Calculated properties

At the a learned potential, harmonic, on a structure that the potential relaxed and DFT didn't level, barium molybdenum oxide (Ba3Mo2O9) [R-3c] shows a wavenumber of the lowest-lying q = 0 optical phonon computed with an ML potential (negative for an unstable mode) of 70 cm-1, a maximum phonon frequency at Γ from a machine-learned interatomic potential (no NAC) of 850 cm-1, a MLIP-predicted frequency of the softest cell-doubling mode (negative for an unstable mode) of 43 cm-1, an imaginary soft-mode frequency from an ML potential (most negative value, 0 if none) of 0 cm-1, a MLIP maximum phonon frequency of 854 cm-1 and a ⟨ωph⟩ (ML potential) of 329 cm-1.

According to r2SCAN+rVV10, PrNiBi [F-43m] has an atomic volume of 24.0 A^3/atom.

According to r2SCAN meta-GGA, a (100) slab of nickel monophosphide (NiP) [Cmc21] (treated as non-magnetic) has a surface energy per unit area of 0.88 J/m^2.

According to DFT (PBEsol), La2NiZn2 intermetallic [Cmcm] has a formation energy of -0.28 eV per atom.

According to r2SCAN meta-GGA, Mn4SiBi2 [I4/mcm] has a B0 of 50 GPa.

At the r2SCAN meta-GGA level, calcium indium gallium oxide (CaInGaO4) [Pnma] shows an atomic volume of 13.2 A^3/atom.

At the r2SCAN meta-GGA level, the (102) surface of Zr2Si3 [Pmma] shows a workfunction of 4.35 eV.

At the r2SCAN+rVV10 level, MgAl2SiO6 [R3] shows a total magnetic moment per atom of 0.00 Bohr magnetons per atom.

According to r2SCAN meta-GGA, scandium mercury boride (Sc5Hg4B8) [P-3m1] has a formation energy of -0.67 eV per atom.

According to DD-RSH-CAM with spin-orbit coupling, Al5SbAs4 [I-4] has a calculated electronic band gap of 1.94 eV.

At the r2SCAN meta-GGA level, magnesium cobalt silicide (MgCoSi) [P4/nmm] shows a B0 of 112 GPa.

At the HSE06 hybrid DFT level, TaSbO4F2 [C2] shows a calculated minimum direct band gap of 4.61 eV.

At the r2SCAN meta-GGA level, LiHfPd intermetallic [P4/nmm] shows a crystal density of 9.47 g/cm³, an E_hull (compound itself excluded from the hull) of 91 meV per atom, a cohesive energy of the solid of 4.44 eV per atom and a N(EF) of 0.47 per eV per atom.

According to r2SCAN+rVV10, Er6IrI10 [P-1] (remark: 4f moments left out; the magnetic order is undecided) has a maximum local magnetic moment of 0.05 μB and a magnetic polarization J of 0.02 T.

According to r2SCAN meta-GGA, CrPt4Ga2 intermetallic [P-1] has a B0 of 167 GPa.

At the r2SCAN meta-GGA level, Ca2NiCoN2 [P42/mnm] shows an atomic volume of 14.7 A^3/atom.

According to r2SCAN meta-GGA, HfFeSn [F-43m] has a formation energy of -0.14 eV per atom.

According to r2SCAN meta-GGA, lithium yttrium aluminum silicide (LiY4AlSi2) [Pmm2] has a maximum local magnetic moment of 0.14 μB, a magnetic polarization J of 0.04 T, an absolute DOS spin polarization at EF of 24 % and a lowest energy among non-FM spin configurations, referenced to FM of 40 meV per magnetic atom.

At the r2SCAN meta-GGA level, VP2O7 [C2/c] shows an atomic volume of 12.1 A^3/atom. In the lab, it shows a volume of 12.21 Å³/atom (diffraction).

According to DD-r2SCANH with spin-orbit coupling, Mg3Se2S [C2] has a calculated electronic band gap of 4.75 eV.

At the G0W0@r2SCAN (with r2SCAN's spin-orbit coupling added) level, Ca3MgCdSb2Te2 [R3m] shows a calculated minimum direct band gap (G0W0+SOC) of 1.88 eV and a calculated energy of the minimum direct gap above Eg in G₀W₀ with SO coupling of 0.06 eV.

According to DFT-LDA, scandium platinum germanide (ScPt5Ge) [P4/mmm] has a crystal density of 16.72 g/cm³, an E_hull (compound itself excluded from the hull) of -32 meV per atom and a N(EF) of 0.37 per eV per atom.

According to PET-MAD, the (31-3) surface of IrPt [C2/m] has a machine learning force field (MLFF) energy of nondissociative H2O adsorption at MLFF-relaxed geometries of -0.52 eV.

At the DFT-LDA level, strontium zinc silicide (SrZnSi) [P63/mmc] shows a formation energy of -0.47 eV per atom.